monoclinic Ag3 Cu1 S1 Te1 (P21, monoclinic)
functional: HSE06+D3
calculated VBM–CBM gap: 0.84 eV

monoclinic O4 Ti1 Zr1 (C2/m, monoclinic)
functional: HSE06 hybrid DFT
calculated VBM–CBM gap: 4.74 eV
measured: O4 Ti1 Zr1 (alloy, Pbcn): band gap = 3.65 eV (diffuse reflectance at room temperature)